Benchmark for PrCu9Cd2 (P4/mbm)

Lattice constant c. Calculations give 4.953 Å with PBEsol. In the lab it is 4.982 Å (single crystal, single-crystal X-ray diffraction).

Lattice constant a. Calculations give 8.302 Å with PBEsol. In the lab it is 8.49 Å (single crystal, single-crystal X-ray diffraction).